First-principles data

We ran HSE06 on Co2Pt (space group Cmcm, no. 63) (uniaxial strain ε = -3.6% along [100]) and found that its net moment is 1.5 μB/atom. When F6GaMo (space group Fm-3m, no. 225) is calculated with PBEsol, the net moment is 0.4 μB/atom. We ran HSE06 on ordered CaNbSn0.5Ge0.5 (space group Cmcm, no. 63) (uniaxial strain ε = +1% along [010]) and found that its volume is 24 Å³/atom. When Cl (space group Cmce, no. 64) (uniaxial strain ε = +0.75% along [100]) is calculated with rev-vdW-DF2, the volume is 26 Å³/atom. As measured, unstrained Cl (Cmce) has a volume of 27.89 Å³/atom (55 K, diffraction). We ran SevenNet-l3i5 (machine-learned potential) on CoIr7 (space group Fm-3m, no. 225) and found that its longitudinal speed of sound in a polycrystal is 4.890 km/s, its transverse speed of sound in a polycrystal is 2.442 km/s and its elastic Debye temperature is 337.1 K. When ordered Sr0.5Ca0.5Sn0.5Ge0.5Se2 (space group P-1, no. 2) is calculated with PET-OMAD-S (machine-learned potential), the bulk modulus is 39 GPa. When C4FeHgN4S4 (space group I-4, no. 82) is calculated with MS-B86bl, the density of states within about 0.4 eV of the Fermi level is 0.197 states/eV per atom, the spin polarisation near the Fermi level is -100 % and the largest spin moment on one atom is 3.508 μB. We ran PBEsol on Cr3N6NbTi2 (space group P3m1, no. 156) and found that its energy of formation is -1.1 eV/atom.